Simulation summary

Experimentally, bulk FeSi (cubic B20, P213) has a band gap of 0.07 eV (single crystal, infrared reflectivity). At the PBEsol level, a (10-10)-oriented surface of FeSi (space group P63/mmc, no. 194) (4.8 Å thick) shows a calculated electronic band gap of 0.0 eV.
In the lab, bulk TiO2 (rutile, P42/mnm) shows a band gap of 3.0 eV (direct). At the HSEsol level, a (001)-oriented surface of rutile TiO2 (space group P42/mnm, no. 136) (5.9 Å thick) shows a calculated electronic band gap of 4.2 eV.
At the PBEsol+D3(BJ) level, a nanosheet of GeSSe (space group P3m1, no. 156) (1-layer-thick film) shows a calculated electronic band gap of 0.0 eV.
Experiment gives bulk Ag2Te (P21/c) a band gap of 0.01 eV. According to r2SCAN, the (001) surface of β-Ag2Te (space group P21/c) (15.2 Å film) (remark: doubtful: so small a gap may close between the k-points) has a calculated electronic band gap of 0.1 eV.
According to r2SCAN, ordered In0.5Al0.5Sb (space group C2, no. 5) has a calculated electronic band gap of 0.7 eV.
At the PBE level, the (010) surface of Si2P2O (space group Cmc21) (9.5 Å film) shows a calculated electronic band gap of 1.1 eV.
In experiments on bulk SiO2 (P42/mnm), the optical gap is 8.75 eV (single crystal, 290 K, optical absorption threshold). According to PBE+D4, a (101)-oriented surface of stishovite (SiO2) (11.3 Å thick) has a calculated electronic band gap of 3.9 eV.
At the PBE level, a (100)-oriented film of CoLaSi (about 8 Å thick, orientation given in the ordered crystal's axes, with lead in place of the outermost silicon) shows a calculated electronic band gap of 0.0 eV.